Simulation summary

- InSbSe2Te (No. 160): PBE0 (remark: doubtful: the step to a band edge, which was taken from another method's bands, may not hold here) calculated energy band gap 0.84 eV
- FeCoMn2 (Fm-3m): PBEsol magnetic moment 1.74 μ_B/atom
- KGaSe2 (No. 122): PBEsol formation energy per atom -0.90 eV atom⁻¹
- ordered Cd0.75Hg0.25O (No. 12): HSE06 calculated energy band gap 1.14 eV
- ordered In0.375Sc0.625N (No. 156): r2SCAN cell volume per atom 14.0 Å^3/atom
- PbTiO2Se (P4/mmm): PBEsol formation energy per atom -1.62 eV atom⁻¹
- ordered CdS0.5Te0.5 (No. 156), under biaxial strain of +1% in the (0001) plane: PBEsol (remark: without LO-TO splitting) highest phonon wavenumber at q = 0 (without LO–TO splitting) 255 1/cm
- GeY2Sb2Te7 (No. 156): LDA cell volume per atom 30.5 Å^3/atom
- BaLaScO4 (No. 107): PBEsol hole effective mass (harmonic mean over directions) 1.375 mₑ
- BiRuO3 (No. 161): CHGNet 0.3.0 (machine-learned potential) (remark: doubtful: it relaxed to a cell whose proportions differ from the given one's by over 8%) cell volume per atom 12.8 Å^3/atom
- rock-salt ZrN (Fm-3m), +3% biaxial strain in the (001) plane: PBE density of states within about 0.2 eV of the Fermi energy 0.351 states/eV per atom, mean Fermi velocity ⟨vF⟩ 9.596 10⁵ m/s, ΔE vs. the undeformed cell 34.72 meV atom⁻¹, average of the two in-plane principal stresses (tension taken as positive) 14.36 GPa
- Ni4SiTi3 (Pm): PBEsol (remark: doubtful) density of states within about 0.2 eV of the Fermi energy 0.523 states/eV per atom
- NbFeSb (F-43m): PBEsol Poisson's ratio (Voigt–Reuss–Hill average) 0.295, aggregate compressional wave velocity VP 5.844 km/s, shear sound speed (polycrystalline) 3.149 km/s, θD from elastic constants 407.0 K; vs experiment: Debye temperature = 375 K (polycrystal, calorimetric, C/T vs T² fit below 11 K)
- YGaAlN3 (No. 12): PET-OMAD-S (machine-learned potential) G_VRH 65.38 GPa, isotropic Young's modulus in the Voigt–Reuss–Hill (VRH) scheme 173.0 GPa, Poisson's ratio (Voigt–Reuss–Hill average) 0.323, aggregate compressional wave velocity VP 6.598 km/s, shear sound speed (polycrystalline) 3.375 km/s, θD from elastic constants 506.5 K
- HfZr2TiO8 (No. 21), shear strain of +3% between the [010] and [100] directions: PBEsol static relative permittivity 21.6
- Mn (No. 225): SevenNet-0 (machine-learned potential) cell volume per atom 10.8 Å^3/atom; vs experiment: Mn (I-43m): volume = 12.20 Å³/atom (diffraction)
- MnPO4 (Cmcm): PBEsol magnetic moment 0.67 μ_B/atom
- ordered Sc0.5Ga0.5N (No. 12): PBE (remark: doubtful: it includes the strain energy of another functional's geometry) formation energy per atom -0.94 eV atom⁻¹
- Sr2TiRuO6 (No. 123), -3% [100] uniaxial strain: PBE cell volume per atom 12.1 Å^3/atom
- MnBi2S4, 2D sheet: PBEsol max. atomic spin moment ms 4.151 μ_B
- pyrite-type RuS2, under biaxial strain of -1.5% in the (001) plane: PET-OMat-S (machine-learned potential) cell volume per atom 14.6 Å^3/atom; vs experiment: unstrained RuS2 (Pa-3): volume = 14.72 Å³/atom (diffraction)
- ordered Zr0.5Ti0.5O2 (No. 115), at 4 GPa: PBE (remark: doubtful) hole effective mass (harmonic mean over directions) 1.208 mₑ
- ordered AlTe0.5Se0.5 (No. 160): LDA elastic tensor component C13 10.44 GPa, elastic tensor component C33 31.77 GPa, elastic tensor component C44 9.14 GPa
- ScBa2TaO6 (No. 123), P4/mmm ordering, 33% unlike pairs: MACE-MPA-0 (machine-learned potential) cell volume per atom 14.5 Å^3/atom